* YZrP2 [R-3m], (10-10) surface, 6.6 Å film: HSE06 vacuum work function 3.77 eV
* cubic MgFeRhPt [F-43m, No. 216], V_{Mg}^{0}, calculated in a cell of 32 atoms: PBEsol density of states within about 0.4 eV of the Fermi energy 0.802 states/eV per atom, electron spin polarization in an energy window around EF -70.96 %, M_tot per cell 34 μ_B, highest spin magnetic moment among all atomic sites 3.303 μ_B
* trigonal BaMgZn2Ga2 [P-3m1, No. 164]: MS-PBEl (remark: doubtful: it includes the strain energy of another functional's geometry) E_form -0.32 eV per atom
* (100) monoclinic BaUTe4 surface [C2/m, No. 12], 18.4 Å slab: PBEsol vacuum work function 3.90 eV
* In6AlN7 [R3m], Ge substituting for N (site 5 of 7), 14.3% Ge: r²SCAN+D3(BJ) computed ε(lowest unoccupied) − ε(highest occupied) 0.000 eV
* fcc Ir [Fm-3m], (311) surface, 10.4 Å film: LDA computed bandgap energy 0.00 eV; vs experiment: bulk Ir (Fm-3m): band gap = 0 eV (a metal, no gap)
* RuRhCo [I4mm]: PBEsol+DMFT largest local d moment surviving at long times in the paramagnet 0.473 μ_B, highest instantaneous on-site magnetic moment of the d electrons 1.602 μ_B, quasiparticle mass enhancement 1.533
* trigonal Sc3RuGa3Ge2 [P31m, No. 157], Lu_{Sc}, 1 out of 9: HSE06 substitution energy 0.05 eV
* Y8C3N [R-3m], neutral N-on-C antisite, 24-atom cell: r²SCAN+SOC density of states within about 0.4 eV of the Fermi energy 0.694 states/eV per atom
* cubic MgHfPtPd [F-43m, No. 216]: LDA density of states within about 0.4 eV of the Fermi energy 0.549 states/eV per atom
* W6Ni7 [R-3m]: HSE06 (remark: doubtful: it includes the strain energy of another functional's geometry) E_form 0.17 eV per atom
* tetragonal NbRuAl2 [P4/mmm, No. 123]: PET-OMAD-S (machine-learned potential) E_form -0.46 eV per atom
* (11-20) hexagonal ZrNbRuC surface [P-6m2, No. 187], 7.8 Å slab: HSE12s density of states within about 0.2 eV of the Fermi energy 0.348 states/eV per atom
* orthorhombic LaTiO3 [Pnma, No. 62], Se_{O} (4-fold site), 1 out of 24: GAM (remark: doubtful: it includes the strain energy of another functional's geometry) substitution energy 5.32 eV
* rhombohedral Ti2W2C3 [R3m, No. 160]: rev-vdW-DF2 density of states within about 0.4 eV of the Fermi energy 0.450 states/eV per atom
* orthorhombic Mo3GeSi5 [Imm2, No. 44]: LDA (remark: doubtful: it includes the strain energy of another functional's geometry) E_form -0.51 eV per atom
* (100) tetragonal Y2Sb surface [P4/nmm, No. 129], 8.8 Å slab: PBEsol surface energy per unit area 1.10 J m-2
* (110) cubic TaWCr2 surface [Fm-3m, No. 225], 6.4 Å slab: PBEsol density of states within about 0.2 eV of the Fermi energy 1.361 states/eV per atom
* tetragonal LaCoC [P42/mmc, No. 131], C_{i}^{0}, vs. pure elements, 24 atoms/cell: SevenNet-0 (machine-learned potential) E_form 0.12 eV
* tetragonal Mg2TaPd9 [P4/mmm, No. 123], Zn_{Mg}, 1 out of 8: r²SCAN length of lattice vector a 3.924 angstrom, unit cell dimension c 11.82 angstrom, average nearest-neighbor distance at the 12-coordinate dopant site 2.771 angstrom, volumetric strain based on volume per atom -0.339 %
* YbBr2 [Pnnm], (110) surface, 9.3 Å film: PBEsol (remark: doubtful: two programs disagree under PBEsol; 4f levels left out) E_vac − E_VBM 7.33 eV
* tetragonal Ta4Ir [I4/m, No. 87]: PET-MAD-S 1.6 (machine-learned potential) lowest zone-center optical phonon frequency (negative if imaginary) 79.62 cm⁻¹
* CaHgSn [P63mc], (10-10) surface, 4.2 Å film: r²SCAN density of states within about 0.2 eV of the Fermi energy 0.383 states/eV per atom
* trigonal Pt3Pd3GeSi2 [P3, No. 143]: LDA density of states within about 0.4 eV of the Fermi energy 0.223 states/eV per atom